Simulation summary

| Formula | Space group | System | Theory | Remark | Result | measured |
|---|---|---|---|---|---|---|
| L10 iron platinum | - | - | GGA-PBE | - | average DOS within approximately ±0.2 eV of the Fermi level 0.617 states/eV per atom; mean Fermi speed 5.213 10⁵ m/s; spin polarization near EF -36.44 %; largest local spin magnetic moment μ_spin 2.827 Bohr magnetons | ordered moment = 2.8 μB (for Fe, by neutron diffraction, on a bulk sample) |
| trigonal ordered W0.5Mo0.5SSe | P3m1, no. 156 | - | rev-vdW-DF2 | - | a-axis lattice constant 3.234 Å; lattice parameter c 12.68 Å; mass density 7.254 g/cm3; avg. NN distance rNN 2.459 Å | - |
| trigonal SnPt2Te6 | P-3m1, no. 164 | - | PBE+D3(BJ) | - | average DOS within approximately ±0.2 eV of the Fermi level 0.449 states/eV per atom | - |
| monoclinic Ru2Rh | C2/c, no. 15 | - | TPSS | doubtful: it includes the strain energy of another functional's geometry | ΔEf 0.0 eV/atom | - |
| corundum-type diindium trisulfide | - | - | PET-OMAD-S (machine-learned potential) | - | volume 22 A^3/atom | volume = 21.83 Å³/atom (diffraction) |
| YPd3Ge | P4mm | +2% biaxial strain in the (001) plane | GGA-PBEsol | - | average DOS within approximately ±0.2 eV of the Fermi level 0.550 states/eV per atom; strain energy 5.772 meV atom⁻¹; avg. in-plane stress (+ = tension) 2.416 GPa | - |
| monoclinic ordered Ta1.6Nb0.4C | C2/m, no. 12 | [100] axis strained by +4.5%, remaining dimensions unchanged | GGA-PBEsol | - | avg. NN distance rNN 2.185 Å; minimum distance from Ta to its nearest neighbors 2.180 Å; maximum first-shell Ta–neighbour separation r_max 2.238 Å | - |
| hexagonal Pb2Bi | P6/mmm, no. 191 | - | GGA-PBE | doubtful | average DOS within approximately ±0.2 eV of the Fermi level 0.708 states/eV per atom; mean Fermi speed 9.082 10⁵ m/s | - |
| orthorhombic InAl2P3 | Pmm2, no. 25 | -1.2% (010) biaxial strain | GGA-PBE | - | εs 11 | - |
| tetragonal SrCaPBr | P4/mmm, no. 123 | - | WC | without LO-TO splitting | maximum zone-center phonon frequency (no LO-TO splitting) 213 cm⁻¹ | - |
| cubic magnesium dioxide | - | +1% (110) biaxial strain | GGA-PBE | - | volume 10 A^3/atom | - |
| indium(II) selenide | - | two-dimensional structure, +1.5% equibiaxial in-plane strain | GGA-PBE | - | directional harmonic mean hole mass ⟨1/mh*⟩⁻¹ 2.836 mₑ; strain energy 3.052 meV atom⁻¹; mean in-plane stress (σxx + σyy)/2 (negative in compression) 0.873 N/m | - |
| trigonal WHf3Se2Te6 | P3m1, no. 156 | - | rev-vdW-DF2 | - | volume 28 A^3/atom | - |
| Ga3PAs2 | P3m1 | -3% uniaxial strain along [1-100] | GGA-PBEsol | - | a-axis lattice constant 3.858 Å; lattice parameter c 19.54 Å; mass density 5.041 g/cm3; avg. NN distance rNN 2.380 Å; minimum distance from Ga to its nearest neighbors 2.359 Å; maximum first-shell Ga–neighbour separation r_max 2.456 Å | - |
| monoclinic ordered Sn0.6Ge0.1Si0.3 | Cm, no. 8 | - | SevenNet-0 (machine-learned potential) | - | lowest optical-branch frequency at the BZ center (negative for an imaginary mode) 39.20 cm⁻¹ | - |
| hexagonal ReSSe | P-6m2, no. 187 | - | PBE+D3(BJ) | - | average DOS within approximately ±0.2 eV of the Fermi level 0.826 states/eV per atom; modulus of rigidity (Hill average) 29.84 GPa; modulus of elasticity (Hill average) 70.33 GPa; single-crystal elastic constant C11 82.02 GPa; single-crystal elastic constant C12 -5.67 GPa; single-crystal elastic constant C13 26.86 GPa | - |
| cubic Ag2PdSn | F-43m, no. 216 | - | GGA-PBEsol | - | mass density 10.66 g/cm3; avg. NN distance rNN 2.815 Å; a-axis lattice constant 6.500 Å; average distance from the Pd site to its 8 nearest neighbors 2.815 Å | - |
| tetragonal LaIrGe | I41md, no. 109 | uniaxial strain ε = +0.8% along [001] | r²SCAN | - | mean lateral strain ε_lat -0.355 % | - |
| hexagonal titanium(II) selenide | P63/mmc, no. 194 | lattice fixed to that of TiTe | r²SCAN | - | average DOS within approximately ±0.2 eV of the Fermi level 1.008 states/eV per atom; mean Fermi speed 1.893 10⁵ m/s | - |
| cubic ZrRh | Pm-3m, no. 221 | - | r²SCAN | - | volume 18 A^3/atom | volume = 17.89 Å³/atom (diffraction) |
| orthorhombic CuSbF4 | Cmmm, no. 65 | - | GGA-PBEsol | - | ΔEf -1.7 eV/atom | - |
| Sn3SiO8 | P2 | +2% uniaxial strain along [100] | GGA-PBEsol | - | me* 0.21 mₑ | - |
| rhombohedral lead(II) titanate | R3m, no. 160 | - | GGA-PBEsol | - | calculated energy gap 2.4 eV | - |
| orthorhombic Hf3GeO8 | Cmmm, no. 65 | - | GGA-PBE | - | calculated lowest direct band-gap energy E_dir 1.534 eV | - |
| Sn2NBr | - | two-dimensional structure | HSE | - | ionization potential (IP) 5.4 eV | - |
| MnFeCo4Ni2 | P3m1 | - | GGA-PBEsol | - | volume 10 A^3/atom | - |
| AuIn3 | C2/m | -2.25% biaxial strain in the (001) plane, other dimensions held | GGA-PBEsol | - | avg. NN distance rNN 2.852 Å; minimum distance from In to its nearest neighbors 2.780 Å; maximum first-shell In–neighbour separation r_max 3.495 Å | - |
| β-NaFeO2-type magnesium silicon nitride | - | +2% equibiaxial strain in (010), other strain components zero | GGA-PBEsol | without LO-TO splitting | maximum zone-center phonon frequency (no LO-TO splitting) 911 cm⁻¹ | unstrained MgSiN2 (wurtzite-derived orthorhombic, Pna21): highest zone-centre phonon = 1026 cm⁻¹ (powder, Raman) |
| monoclinic InGa2Al3N6 | Cm, no. 8 | - | GGA-PBE | - | me* 0.21 mₑ | - |
| Sc2AlN3 | I-4m2 | - | GGA-PBE | - | single-crystal elastic constant C33 198.9 GPa; single-crystal elastic constant C44 70.78 GPa | - |
| chalcopyrite-type zinc tin antimonide | - | - | GGA-PBE | - | volume 33 A^3/atom | - |
| rhombohedral Li2NbBiO6 | R3, no. 146 | R3 ordering, 40% unlike pairs | PET-OMAD-S (machine-learned potential) | - | energy relative to the R3 ordering with 70% unlike pairs 67.30 meV atom⁻¹ | - |